First-principles data

L12 Cu3Au (space group Pm-3m) by revTPSS -> longitudinal speed of sound 4.51 km/s, transverse speed of sound 2.20 km/s, Debye temperature 310 K [measured: Debye temperature = 284 K]
RbTiO(PO4) (space group #33) by r²SCAN -> bulk modulus 90 GPa
antigorite m = 17 (Mg48Si34O85(OH)62) by HSE06+D3 -> lattice constant a 7.163 Å, lattice constant b 9.174 Å, lattice constant c 43.091 Å, cell angle β 91.02 degrees
CeIn3 (space group #221) by optB86b-vdW -> lattice constant a 4.668 Å [measured: a = 4.689 Å (Cu3Au type)]
LiOH (space group P4/nmm) by r²SCAN -> cohesive energy 3.89 eV per atom [measured: cohesive energy = 266.48 kcal/mol (single crystal, atomization enthalpy at 298.15 K)]
hexagonal MnPtGa (space group #194) by HSE06 -> energy of formation -0.75 eV per atom
KDP-type NH6AsO4 by B3LYP -> calculated band gap 6.36 eV
orthorhombic SmCrO3 by PBE+U -> energy of formation -3.10 eV per atom
Heusler Ru2HfSn (space group #225) by r2SCANh -> energy of formation -0.81 eV per atom
PbF2 (space group #225) by PBE -> energy of formation -2.37 eV per atom [measured: formation enthalpy = -675.99 kJ/mol (beta, 298.15 K)]
cubic BaTiO3 by B3LYP -> volume 13.0 Å³ per atom [measured: volume = 12.87 Å³/atom (diffraction)]
BeAl2O4 (space group Pnma), on the r2SCAN structure by QSGW -> calculated band gap 11.34 eV [measured: band gap = 9.0 eV (approximate value)]